monoclinic ordered SnS0.5Te0.5Se (Cm); rVV10; atomic volume: 34.0 Å^3/atom
Sc<sub>4</sub>CS<sub>3</sub> (I4/mmm, no. 139); hybrid DFT (HSE06); atomic volume: 16.4 Å^3/atom
ZnIn<sub>2</sub>GeN<sub>4</sub> (Pm, no. 6); DFT (r2SCAN); atomic volume: 13.6 Å^3/atom
BaRh<sub>2</sub>GaAs (I4mm, no. 107), (100) plane strained biaxially by -0.5%; DFT-PBEsol; atomic volume: 20.3 Å^3/atom
AgIBr6 (Fm-3m); DFT (LDA); atomic volume: 38.7 Å^3/atom
Nb<sub>2</sub>Co<sub>3</sub>Cu (R-3m, no. 166); DFT-PBEsol; atomic volume: 12.5 Å^3/atom
SbSAt (P2<sub>1</sub>/m, no. 11); DFT (r2SCAN); atomic volume: 37.2 Å^3/atom
K<sub>2</sub>NaLiSSe (Pmm2, no. 25), (100) plane strained biaxially by +0.5%; DFT-PBEsol; atomic volume: 25.0 Å^3/atom
Au<sub>2</sub>Se (P-3m1, no. 164); DFT (r2SCAN); atomic volume: 20.1 Å^3/atom
Sr<sub>6</sub>Ca<sub>2</sub>N<sub>4</sub>Se (R3m, no. 160), (0001) plane strained biaxially by -0.8%; r²SCAN+D4; atomic volume: 26.3 Å^3/atom
CaHgF<sub>4</sub> (P4/mmm, no. 123); SOGGA; atomic volume: 13.8 Å^3/atom
SrHfNb<sub>2</sub>O<sub>8</sub> (P-3m1, no. 164); DFT (r2SCAN); atomic volume: 17.0 Å^3/atom
Cr<sub>4</sub>Ir<sub>3</sub>Rh (I4/mmm, no. 139); PET-OMat-S (machine-learned potential); atomic volume: 13.1 Å^3/atom
chalcopyrite CdSiP<sub>2</sub>, (100) plane strained biaxially by +2%; DFT (r2SCAN); atomic volume: 21.7 Å^3/atom
TiAs2O6F2 (P-3m1); HSE06+D3; atomic volume: 14.2 Å^3/atom
Ga3Al2P2As3 (R3m); DFT (r2SCAN); atomic volume: 21.8 Å^3/atom
SrRu<sub>2</sub>S<sub>4</sub>O<sub>2</sub> (C2, no. 5); MACE-MPA-0 (machine-learned potential) (remark: doubtful: it relaxed to a cell whose proportions differ from the given one's by over 8%); atomic volume: 19.2 Å^3/atom
HgGa2Se4 (P-42m); DFT-PBEsol; atomic volume: 25.4 Å^3/atom
Fr2K3Cl5 (C2/m); hybrid DFT (HSE06); atomic volume: 38.2 Å^3/atom
wurtzite CdSe (P63mc), -1% uniaxial strain along [1-100]; bond-order (force field); atomic volume: 27.5 Å^3/atom [experiment: unstrained CdSe (P63mc): volume 28.05 Å³/atom (diffraction)]
TaSi<sub>2</sub>C<sub>3</sub> (P3m1, no. 156), +2% uniaxial deformation along [0001]; HSEsol; atomic volume: 11.6 Å^3/atom
Ti<sub>2</sub>NiAu (P4mm, no. 99); PET-OMat-S (machine-learned potential); atomic volume: 15.3 Å^3/atom
CdGa4Bi4Te (R3m), +1.5% biaxial strain in the (11-20) plane; DFT (r2SCAN); atomic volume: 33.4 Å^3/atom
YCuSTe (R-3m, no. 166); DFT (r2SCAN); atomic volume: 23.7 Å^3/atom
InGaNAs (R3m), -1% biaxial strain in the (0001) plane; MACE-MPA-0 (machine-learned potential); atomic volume: 19.3 Å^3/atom
Rh2PdAl (P4/mmm); HISS; atomic volume: 13.7 Å^3/atom
CaLaIrCu (P3m1, no. 156); DFT (r2SCAN); atomic volume: 24.4 Å^3/atom
HfTaAsP (P-6m2); DFT-PBEsol; atomic volume: 17.4 Å^3/atom
ZrTa<sub>3</sub>O<sub>6</sub> (R-3, no. 148); SevenNet-0 (machine-learned potential); atomic volume: 14.3 Å^3/atom
MgGa<sub>2</sub>O<sub>4</sub> (Cmcm, no. 63); MACE-MPA-0+D3(BJ) (machine-learned potential); atomic volume: 9.5 Å^3/atom
orthorhombic tridymite (SiO2) (C2221), at 1.5 GPa; DFT-PBEsol; atomic volume: 14.1 Å^3/atom [experiment: SiO2 (C2221) at ambient pressure: volume 15.08 Å³/atom (diffraction)]
MgYScHfO<sub>6</sub> (R3, no. 146), (0001) plane strained biaxially by -2.4%; DFT (r2SCAN); atomic volume: 11.8 Å^3/atom